Tin substituting for aluminum (site 1 of 3) in monoclinic ordered Ga₀.₅Al₁.₅NAs [Pm, monoclinic] (1 in 12) was studied in DFT-r2SCAN, where its density of states within about 0.4 eV of the Fermi level equals 0.088 states/eV per atom. A neutral La-on-Ru antisite (next to 3 In and 6 La) in LaRuIn [P31m] (27-atom cell, from the pure elements) was studied in DFT-PBEsol, where its defect formation energy equals 0.99 eV. The (010) surface of Ti6RuCu5 [Cmm2] (19.6 Å film) was studied in DFT-HSE06, where its computed band gap equals 0.00 eV. the trigonal IMgO₆Tl(11-20) surface [P312, trigonal] (7.8 Å film) was studied in DFT-HSE06, where its computed smallest direct gap equals 1.885 eV. Within DFT-HSE06, orthorhombic O₈Si₃Ti [Immm, orthorhombic] is found to have a computed band gap of 3.61 eV. Within WC, a neutral cobalt vacancy in trigonal CoPSc [P31m, trigonal] (27-atom cell) is found to have a density of states within about 0.4 eV of the Fermi level of 0.577 states/eV per atom and a spin polarisation near the Fermi level of -3.46 %. Bi4SO3Te2 [C222] was studied in PBEsol+D3(BJ), where its density of states within about 0.4 eV of the Fermi level equals 0.133 states/eV per atom. Within DFT-PBEsol, aluminum substituting for indium (site 2 of 2) in triclinic Ga₂In₄P₃Sb₃ [P1, triclinic] (1 in 8) is found to have a substitution energy of -0.31 eV. Within DFT (LDA), a neutral gallium vacancy (site 6 of 6) in rhombohedral ordered In₀.₂₅Ga₀.₇₅Sb [R3m, rhombohedral] (48-atom cell) is found to have a computed gap between filled and empty levels of 0.000 eV. monoclinic ordered ScMnSi₀.₇₅Ge₀.₂₅ [Pm, monoclinic] was studied in MACE-MPA-0 (machine-learned potential), where its transverse speed of sound in a polycrystal equals 3.336 km/s and its elastic Debye temperature equals 437.3 K. Hafnium substituting for titanium (12-fold site) in hexagonal CuGa₂Ti₆ [P-62m, hexagonal] (1 in 18) was studied in DFT-r2SCAN, where its substitution energy equals 0.16 eV. In the lab, CSi (4H polytype, P63mc) shows a band gap of 3.26 eV. Within vdW-DF-cx, orthorhombic CSi [Cmc2₁, orthorhombic] is found to have a computed band gap of 1.98 eV.